Simulation summary

Task: estimate the DFT-PBEsol result for a (0001) slab of Pd2Ca3 (space group R-3, rhombohedral).
Answer: vacuum work function 2.79 eV

Task: estimate the hybrid DFT (HSE06) result for tetragonal yttrium oxyfluoride (space group P4/nmm, tetragonal).
Answer: calculated Eg 6.64 eV
As measured, YOF (R-3m) has a band gap of 7.2 eV (powder).

Task: estimate the r²SCAN0 result for monoclinic zirconia (NSP calculation).
Answer: volume 11.6 Å³ per atom
In experiments on ZrO2 (P21/c), the volume is 11.88 Å³/atom (diffraction).

Q: What does r²SCAN+rVV10 give for Mo2Te3Se (space group P63/mmc)?
A: The net magnetic moment μ is 0.00 μB/atom.

Task: estimate the DFT (r2SCAN) result for Pd4Cu3Si (space group I4/mmm).
Answer: ΔE_H* (r2SCAN) -0.44 eV, ΔE_O* (r2SCAN) -0.06 eV and r2SCAN adsorption energy of H relative to that of O -0.39 eV

Q: What does the study of doping limits (r²SCAN+rVV10, against HSE06's band edges) give for Ga2GeTe (space group I-42d)?
A: The n-type Fermi-level pinning position below the conduction band edge is 0.40 eV and the p-type dopability limit above the valence band edge is -0.17 eV.

Q: What does hybrid DFT (HSE06) give for CuPt-ordered GaAlAs2 (space group R3m)?
A: The minimum swap energy ΔE_swap over pairs of unlike atoms is 0.01 eV.

Task: estimate the the study of a defect (r²SCAN, against HSE06's band edges) result for Al_i in In4Sc2O9 (space group P-3c1, trigonal).
Answer: defect formation energy E_f (EF at midgap, most favorable chemical potentials) -0.44 eV and ΔEf of the interstitial (EF at mid-gap, μ of the pure element) -4.12 eV

Q: What does DFT (r2SCAN) give for a (131) slab of IrPmSi2 (space group Cmcm, orthorhombic)?
A: The vacuum work function is 4.03 eV.

Task: estimate the HSE06 with spin-orbit coupling where it matters, at 300 K result for SnBe15Te8S8 (space group C2, monoclinic) (carriers: holes).
Answer: HSE06 density-of-states hole mass mdh 2.13 m_e

Task: estimate the DFT (r2SCAN) result for inverse perovskite InSc3N.
Answer: volume 17.7 Å³ per atom
When InSc3N (Pm-3m) is measured, the volume is 17.60 Å³/atom (diffraction).

Task: estimate the r²SCAN+rVV10 result for a (101) slab of Ga2Te5 (digallium pentatelluride) (space group I4/m, tetragonal).
Answer: γ_surf 0.43 J/m^2

Q: What does DFT (r2SCAN) give for NdFe4B4 (space group P42/n)?
A: The ρ is 6.98 g/cm^3, the formation energy with respect to competing phases is 47 meV atom⁻¹ and the DOS at the Fermi level is 0.42 per eV per atom.

Task: estimate the hybrid DFT (HSE06) result for Ta2O5 (tantalum pentoxide) (space group Pmmn, orthorhombic).
Answer: volume 13.8 Å³ per atom
Measurements on Ta2O5 (Pmmm) find a volume of 12.73 Å³/atom (diffraction).

Task: estimate the hybrid DFT (HSE06) result for ZnBaGeSe4 (space group Ama2, orthorhombic).
Answer: calculated Eg 2.43 eV
In the lab, it shows a band gap of 2.46 eV (powder).

Q: What does an independent-particle absorption spectrum (r²SCAN+rVV10, shifted to G0W0's gap) give for TlBC4N4 (space group I41/a) (gap: G0W0, wavelength: 589, thickness: 500)?
A: The calculated absorption onset offset E_onset − Eg is 0.01 eV, the 589 nm refractive index is 1.66 and the birefringence value (Δn) at λ = 589 nm is 0.021.